1. HfSb (space group P213, No. 198), Nb_{Hf}, 1 in 16: DFT (PBEsol) energy of substitution 0.68 eV
2. K2LiGaAs2 (space group Cmce, No. 64), Zn_{Ga}, 1 in 4: PET-OMat-S (machine-learned potential) energy of substitution 0.47 eV
3. Cu3Nb2O8 (space group P-1, No. 2): hybrid DFT (HSE06) (remark: not the ground state) theoretical E_gap (HOMO-LUMO) 2.859 eV, largest on-site spin moment 0.740 μ_B [experiment: ordered moment 0.69 μB (triclinic, polar helicoidal magnetic phase, powder, for Cu, 1.6 K)]
4. MgCdZn2Te4 (space group R3m, No. 160), As_{Te} (next to 1 Cd and 3 Zn), 1 in 16: DFT (r2SCAN) unit-cell parameter a 4.412 Å, c-axis lattice parameter 44.06 Å, average of the 4 shortest interatomic distances from the doping site 2.482 Å, change in cell volume per atom -1.733 %
5. Hf2Pt2GaBi (space group I-42d, No. 122): r²SCAN+D3(BJ)-ATM atomic volume 20.9 Å³ per atom
6. La2GdAl3F18 (space group Immm): DFT (r2SCAN) ω_max(Γ) of the simulation cell 663.5 cm-1, largest on-site spin moment 6.915 μ_B, ΔH_mix relative to LaAlF6 (Fm-3m) and GdAlF6 (Fm-3m) 2.811 meV per atom
7. Hf2InB2 (space group Cmmm, No. 65), (110) surface plane, 6.1 Å film: r²SCAN+SOC surface energy γ 2.31 J/m2
8. Sn4Sb3Te (space group Cmmm, No. 65), neutral Vac_{Sn} (next to 5 Sb and 1 Te), 32-atom cell: DFT (r2SCAN) average outward relaxation of the first-neighbor shell around the defect 0.019 Å, largest host-atom relaxation distance 0.256 Å
9. TiMo3Ge7Si (space group Pm, No. 6), neutral Ti_{Mo} (site 3 of 3), 24-atom cell: r²SCAN+SOC electronic DOS in a window of about ±0.4 eV centered on the Fermi energy 0.434 states/eV per atom
10. Mg2Zn3S2O3 (space group P1, No. 1): DFT (PBEsol) εs 9.1
11. VCuAl, film, in (001) orientation,, about 8 Å thick: optB86b-vdW work function 4.66 eV
12. BaIrGa2 (space group P63/mmc, No. 194), (10-10) surface plane, 11.1 Å film: DFT (r2SCAN) electronic DOS in a window of about ±0.2 eV centered on the Fermi energy 0.719 states/eV per atom
13. TiIr2In (space group I4/mmm, No. 139): PET-OMat-S (machine-learned potential) second-order elastic constant C44 94.58 GPa, Poisson's ratio (Hill) 0.328
14. beta-Bi2Ti4O11, Ge_{Bi}, 1 in 6: hybrid DFT (HSE06) theoretical maximum bandgap in the neighbourhood of the Fermi energy 2.167 eV, theoretical E_gap (HOMO-LUMO) 2.167 eV, total spin moment per cell 1 μ_B, largest on-site spin moment 0.168 μ_B [experiment: undoped Bi2Ti4O11 (monoclinic, C2/c): optical gap 3.24 eV (powder, UV-Vis diffuse reflectance)]
15. PdCuBr6 (space group C2/m, No. 12), two-dimensional crystal, 1 layer: HSE06+D3(BJ) theoretical energy band gap 1.33 eV
16. BaI2O6 (space group C2/c, No. 15), Cs_{Ba}, 1 in 4: hybrid DFT (HSE06) (remark: doubtful: it includes the strain energy of another functional's geometry) energy of substitution 6.47 eV